## NaBaP₇ [P2₁/m, monoclinic], hydrogen interstitial
r²SCAN+rVV10, against HSE06's band edges results
defect's donor level, below the conduction-band bottom: 1.45 eV
interstitial hydrogen's acceptor level above the valence-band top: 1.25 eV
defect's deepest level, from the nearer band edge: 1.08 eV

## Ca3TlN [Pm-3m], neutral N vacancy, N-rich
r²SCAN+rVV10 results
formation energy: 1.8 eV

## beta1-NiZn [P4/mmm, tetragonal]
r²SCAN results
magnetic moment: 0.0 μB/atom

## Pu2Ni2Sn [P4/mbm]
r²SCAN results
volume: 20 Å³/atom

## Hf₂N [P3̄m1, trigonal]
r²SCAN results
formation energy: -1.4 eV/atom

## cubic YOF [F4̄3m, cubic]
r²SCAN results
volume: 13 Å³/atom
experiment: YOF (R-3m): volume 13.10 Å³/atom (diffraction)

## β-Ga₂O₃
DD-r²SCANH with spin-orbit coupling results
calculated band gap: 5.6 eV
experiment: band gap 4.6 eV (β)

## LiInF₄ [Pbcn, orthorhombic]
G0W0 from r²SCAN results
calculated band gap by G0W0: 8.90 eV

## (101̄) Ba₂IrPtGa₂ surface [P2₁, monoclinic]
r²SCAN+rVV10 results
surface energy: 0.8 J/m2

## CsPb₂F₅ [I4/mmm, tetragonal]
HSE06 results
calculated band gap: 4.8 eV

## WAlB MAB phase
r²SCAN results
calculated band gap: 0.0 eV

## LaYNiBr [Pnma, orthorhombic]
a learned potential, on a structure that the potential relaxed and DFT didn't results
volume by a learned potential, on a structure that it relaxed and DFT didn't: 27.29 Å³ per atom
formation energy by a learned potential, on a structure that it relaxed and DFT didn't: -0.898 eV per atom
energy above rivals by a learned potential, on a structure that it relaxed and DFT didn't: 98 meV per atom

## LiSbO₃ [Pnna, orthorhombic]
r²SCAN results
calculated band gap: 3.1 eV

## Si(111) terminated with 2/3 H and 1/3 Cl under −1% strain
PBEsol results
grafting energy: -0.226 eV per site

## BN: monolayer hexagonal BN with 1 C, 1 N and 1 H added, structure 315215
PBEsol results
energy from the start: 0.51 eV

## Sr2MnFeO6 [P4/mmm]
r²SCAN+U results
magnetic moment: 0.7 μB/atom